Within LDA, Rh2FeSb (space group I4/mmm) (remark: doubtful: it includes the strain energy of another functional's geometry) is found to have a formation enthalpy of -0.1 eV atom⁻¹.
Ti2NbPd (space group Fm-3m, #225) was studied in HSE06, where its elastic stiffness coefficient c44 equals 36.92 GPa, its Poisson's ratio νH in the Hill approximation equals 0.348, its polycrystalline longitudinal sound velocity equals 5.503 km/s, its speed of sound (shear waves, polycrystal) equals 2.656 km/s and its Debye temperature ΘD from the average sound velocity equals 353.7 K.
3R-copper indium oxide was studied in LDA, where its theoretical direct gap Eg,dir equals 0.806 eV.
IrAg2CuAl4 (space group P3m1, #156) was studied in PET-MAD-S 1.6 (machine-learned potential), where its formation enthalpy equals -0.3 eV atom⁻¹.
K2PbSeTe (space group P21/m, #11) was studied in TM, where its average volume per atom equals 40 A^3/atom.
Within r2SCAN, Rb2PtSe2 (space group Immm, #71) is found to have a theoretical direct gap Eg,dir of 1.839 eV.
Within PBEsol, LiNaMoO4 (space group I-4, #82) is found to have a frequency of the lowest Γ-point optical mode (negative values denote imaginary frequencies) of 127.1 1/cm, a mean electronic dielectric constant ε∞ of 2.584, a mean long-wavelength refractive index of 1.608 and an optical anisotropy Δn (ne − no) of 0.041.
Within PET-OMAD-S (machine-learned potential), SrMg5Sb4 (space group P-3m1, #164) is found to have a B0 of 41 GPa.
Within PBEsol, MgPb4Te2S2Se (space group C2/m, #12) is found to have a formation enthalpy of -0.6 eV atom⁻¹.
Within r2SCAN, Mg2CdZnO4 (space group R-3m) is found to have a conduction-band effective mass of 0.30 m₀.
Within r2SCAN, Ti3Ga5 (space group Pmmm, #47) is found to have an average volume per atom of 15 A^3/atom.
Ta3WNi2 (space group Fmm2) was studied in PBEsol+DMFT, where its largest paramagnetic-state d-shell local moment at long times equals 0.048 μ_B, its max. d-shell μ_inst equals 1.087 μ_B and its mass enhancement factor equals 1.064.
Within PBEsol, Y4S5Te (space group C2/m, #12) is found to have a formation enthalpy of -1.9 eV atom⁻¹.
W (space group P6/mmm) was studied in HSE06, where its frequency of the lowest Γ-point optical mode (negative values denote imaginary frequencies) equals -257.4 1/cm.
Cu2Bi2O2SSe (space group P4mm, #99) was studied in HSE06+D3(BJ), where its theoretical band gap equals 1.4 eV. Experiment gives BiCuOS0.5Se0.5 (alloy, P4/nmm) a band gap of 0.89 eV (infrared diffuse reflectance).
HfPdAgIn (space group F-43m, #216) was studied in HSE06, where its elastic stiffness coefficient c44 equals 76.04 GPa and its Poisson's ratio νH in the Hill approximation equals 0.381.